HSEsol predicts that S3O8 in P1 has a theoretical energy band gap of 4.69 eV.
r²SCAN gives Cu2ThSe3 in Cmcm a theoretical energy band gap of 0.46 eV.
HSE predicts that KLa12Sn2VO24 in R3 has a theoretical energy band gap of 1.60 eV.
HSE06+D3 gives N-phase sodium metaniobate a theoretical energy band gap of 4.37 eV. When NaNbO3 (Pbcm) is measured, the band gap is 3.4 eV (photoconductivity).
HSE gives CaO2 in I4/mcm a theoretical energy band gap of 4.84 eV.
r2SCANh predicts that NiW4S8 in P63mc has a theoretical energy band gap of 0.73 eV.
r²SCAN gives ordered NiGe0.4Si0.6 in P21/c a theoretical energy band gap of 0.00 eV.
r²SCAN predicts that Ca2AgO2Cl in R-3m has a theoretical energy band gap of 3.29 eV.
HSE gives Ba3ZnOs2O9 in P-3m1 a theoretical energy band gap of 2.45 eV.
HSEsol predicts that In32Sn7TeS32 in P1 has a theoretical energy band gap of 0.71 eV.
r2SCAN+D4 predicts that Li6AlTa24Se49 in C2/m has a theoretical energy band gap of 0.00 eV.
HSE gives Pr3NiTe in P21/m (remark: 4f levels left out) a theoretical energy band gap of 0.00 eV.
r²SCAN gives Na2BiSbO6 in R3 a theoretical energy band gap of 2.21 eV.
r²SCAN predicts that MgPd2Ga in Fm-3m has a theoretical energy band gap of 0.00 eV.
HSE06+D3 predicts that β-copper monoiodide in P-3m1 has a theoretical energy band gap of 2.96 eV. Experimentally, CuI (F-43m) has a band gap of 2.95 eV.
r²SCAN gives RhPt2Cu in Cmmm a theoretical energy band gap of 0.00 eV.
HSE gives Ra2Ba2O(O2)3 in P4/nmm a theoretical energy band gap of 3.14 eV.
HSE gives Ce3HfO8 in C2/c a theoretical energy band gap of 3.42 eV.
r2SCANh predicts that Ba14AcBi6In6PaO42 in R-3 has a theoretical energy band gap of 2.12 eV.
G0W0 with spin-orbit coupling predicts that selenious anhydride (SeO2) in P212121 has a theoretical energy band gap of 5.10 eV.
r²SCAN gives NiAs-type PtSn in P63/mmc (NSP calculation) a theoretical energy band gap of 0.00 eV. In the lab, PtSn (B8_1, P63/mmc) shows a band gap of 0 eV (a metal, no gap).
HSE gives BiRhO3 in Cmcm a theoretical energy band gap of 2.00 eV. In experiments on BiRhO3 (Pnma), the band gap is 1.3 eV (powder, diffuse reflectance).
HSE predicts that Sr3Th2Sn2As6 in R-3m has a theoretical energy band gap of 0.12 eV.
DD-r2SCANH with spin-orbit coupling gives Ti2GeO6 in Pbcn a theoretical energy band gap of 4.35 eV.
HSE gives magnesium indium selenide (MgIn2Se4) in Fd-3m a theoretical energy band gap of 1.84 eV.
HSE predicts that Rb2GdScO4 in P2/c has a theoretical energy band gap of 4.78 eV.
HSE gives KLaS2 in R-3m a theoretical energy band gap of 3.49 eV. In the lab, KLaS2 (R-3m) shows a band gap of 3.82 eV (doped, band edge in photoluminescence excitation).
r2SCAN0 predicts that Sr3Y8CrF32 in P1 has a theoretical energy band gap of 5.83 eV.
r²SCAN predicts that Ti(SO4)(OH)2 in Pnma has a theoretical energy band gap of 3.28 eV.
r2SCANh gives Ga16Al15Si2As31 in R3m a theoretical energy band gap of 0.79 eV.
r²SCAN predicts that NiCu2Sn3 in P63/mmc has a theoretical energy band gap of 0.00 eV.
r²SCAN gives Ru3RhSi4 in Im-3m a theoretical energy band gap of 0.00 eV.